Ta2O5 (Pmmn), (010) surface, 6.5 Å film; DFT-PBEsol; average nearest-neighbor distance 1.928 Å; z_max − z_min of the slab's atomic positions 4.527 Å; minimum interatomic distance 1.878 Å
HfSe₂, neutral hafnium-site vacancy (VHf) in a sheet, +1% in-plane biaxial strain, 36-atom supercell, Hf-rich conditions; DFT-PBEsol (remark: doubtful); E_form 7.3 eV
In₃PAsSb (112̄0) (P3m1), 6.5-Å-thick slab; DFT-PBE; EA 4.3 eV
ScCuS₂ (P3m1); DFT-PBE; theoretical direct gap E_g,dir 1.510 eV [experimental value: smallest direct gap 2.3 eV (optical absorption)]
SnSi4C3Ge2 (P3m1); DFT-r2SCAN; mean density of states in a window of roughly ±0.4 eV centred on E_F 0.147 states/eV per atom
PbBr2 (P63mc), sheet, 2 layers; rVV10; average nearest-neighbor distance 3.082 Å; separation of the outermost nuclei along the surface normal 9.702 Å; mean interlayer distance 6.264 Å
WZ AlAs (101̄0), 14.0-Å-thick slab; DFT-r2SCAN; surface energy σ 0.8 J m⁻²
alpha-CsCl (Pm-3m), (110) surface, 14.4 Å film; revPBE; ionization potential (IP) 5.3 eV [experimental value: CsCl (Pm-3m): ionisation energy 7.71 eV (photoelectric threshold)]
Fe₂SSe (P4mm), 2D form, 3-layer-thick film; DFT (LDA) (remark: doubtful); mean density of states in a window of roughly ±0.2 eV centred on E_F 0.632 states/eV per atom
BiSbSe₂Te, neutral selenium-site vacancy (VSe) (next to 2 Bi and 1 Sb) in a sheet, calculated in a cell of 20 atoms; DFT (LDA); theoretical gap between the highest occupied and lowest unoccupied levels 0.396 eV
HfSnS₂Se₂ (P2/m), 2D form, 1 layer thick; PET-OMAD-S+D3(BJ) (machine-learned potential); energy of cleavage 0.6 J m⁻²
NaI (Fm-3m), (001) surface, 12.8 Å film; PET-OMat-S (machine-learned potential); surface energy σ 0.1 J m⁻²
Ni2B (I4/mcm), (101) surface, 8.0 Å film; vdW-DF2; work function φ 4.8 eV
BPS4 (I-4), (100) surface, 5.3 Å film; DFT-r2SCAN; EA 3.4 eV
TiSnS₃Se (P3m1); PBE+D3(BJ); cell length a 3.573 Å; lattice constant c 11.46 Å
YSc₂In₂N₅ (C2/m); DFT-PBE (remark: without LO-TO splitting); highest phonon wavenumber at q = 0 (without LO–TO splitting) 560 cm⁻¹